Calculated properties

| Formula | Space group | System | expt. | Theory | Remark | Result |
|---|---|---|---|---|---|---|
| ThCr2Si2-type Co2LaP2 | I4/mmm | (101) slab, film thickness 10.6 Å | - | GGA-PBE | - | net magnetization 0.01 Bohr magnetons per atom |
| ordered GaP0.4As0.6 | R3m | C dopant on a P site (site 2 of 2), 1 of 8 replaced | - | r2SCAN+D4+SOC | doubtful: it includes the strain energy of another functional's geometry | substitution energy E_sub 3.00 eV |
| Fe2Ni3 | Immm | - | - | EAM (force field) | - | Hill-averaged shear modulus GH 57.86 GPa; polycrystalline Young's modulus (Hill) 153.4 GPa; Poisson's ratio from the Hill-averaged bulk and shear moduli 0.326; polycrystalline longitudinal sound velocity 5.125 km s⁻¹; transverse acoustic velocity vT in polycrystalline form 2.606 km s⁻¹; Debye temperature (elastic) 388.4 K |
| HfGeSi4N8 | P1 | - | - | GFN1-xTB (tight binding) | doubtful | effective mass of electrons 5.11 mₑ |
| In5Ag2 | C2/m | - | - | GGA-PBEsol | - | a 10.07 Å; length of lattice vector b 4.344 Å; unit-cell edge length c 7.205 Å; calculated density 8.448 g cm⁻³; average nearest-neighbor distance 3.057 Å; β (conventional cell) 99.97 ° |
| W3Ag3Ta2 | R-3m | - | - | PET-OMat-S (machine-learned potential) | - | ΔHf 0.74 eV per atom |
| SnNiCuAg | F-43m | - | - | GGA-PBE | - | average DOS within approximately ±0.2 eV of the Fermi level 0.416 states/eV per atom; average band velocity magnitude at EF 8.023 10⁵ m/s; Hill-averaged shear modulus GH 25.80 GPa; polycrystalline Young's modulus (Hill) 72.05 GPa; elastic stiffness constant C11 124.2 GPa; elastic stiffness constant C12 111.3 GPa |
| monoclinic HfO2 | P21/c | - | a = 5.116, b = 5.172, c = 5.295 Å (on the paper's own axes), density = 10.3 g/cm³ (monoclinic, powder) | GGA-PBE | - | a 5.140 Å; length of lattice vector b 5.190 Å; unit-cell edge length c 5.325 Å; calculated density 9.984 g cm⁻³; average nearest-neighbor distance 2.080 Å; β (conventional cell) 99.69 ° |
| Sb2OTe2 | C2/m | ultrathin sheet, 1 ML | - | PBEsol+D3(BJ) | - | effective mass of electrons 0.78 mₑ |
| Cd2MgCl6 | P-31m | ultrathin sheet, 3-layer stack | - | PBE+D3(BJ) | - | theoretical smallest direct gap 3.911 eV |
| WTiN | Cm | - | - | GGA-PBEsol | doubtful: it includes the strain energy of another functional's geometry | ΔHf -1.13 eV per atom |
| CuPt-ordered In0.5Ga0.5Sb | - | (11-20) slab, film thickness 4.5 Å | - | GGA-PBE | - | ionization energy 4.85 eV |
| NbOSe | P6_3mc | ultrathin sheet, 1 ML | - | GGA-PBE | - | average DOS within approximately ±0.2 eV of the Fermi level 1.210 states/eV per atom |
| Hf2SeS3 | - | sheet | - | PET-OMAD-S (machine-learned potential) | - | enthalpy of mixing from the two-dimensional end members HfS2 and HfSe2 of the same structure type -0.518 meV per atom |
| Al3NiPt | P3m1 | (11-20) slab, film thickness 4.2 Å | - | MACE-MPA-0 (machine-learned potential) | - | γ_surf 1.38 J/m2 |
| Pb3CdS4 | R-3m | (11-20) surface, 8.2 Å film | - | GGA-PBEsol | - | ionization energy 4.85 eV |
| ZrNbCN | R3m | (11-20) surface, 8.0 Å film | - | GGA-PBEsol | - | γ_surf 3.06 J/m2 |
| La2MgGeO6 | Pmm2 | neutral O vacancy (site 1 of 5), 30-atom supercell, referenced to the pure elements | - | MACE-MPA-0 (machine-learned potential) | - | ΔEf 4.07 eV |
| NiClI | R3m | sheet, 2 layers | - | HSE | - | largest on-site spin moment 1.554 μB |
| Al2PAs | R3m | Sn substituting for As, 14.3% Sn | - | rSCAN | - | theoretical largest gap near EF 1.177 eV; theoretical E_gap (HOMO-LUMO) 0.000 eV |
| Sb2Te3 | R-3m | sheet, 1 layer | - | r2SCAN+D4 | - | electron affinity 4.05 eV |
| zinc-blende FeN | F-43m | (110) surface, 5.9 Å film | - | GGA-PBEsol | doubtful | average nearest-neighbor distance 1.753 Å; slab thickness between the outermost nuclei 4.524 Å; minimum nearest-neighbour distance 1.721 Å |
| α-copper indium diselenide | - | (110) slab, film thickness 8.2 Å | CuInSe2 (I-42d): electron affinity = 4.58 eV | GGA-PBEsol | - | electron affinity 4.39 eV |
| ordered SnS0.25Se1.75 | Pm | ultrathin sheet, 2-layer stack | - | HSE | doubtful | electron affinity 5.18 eV |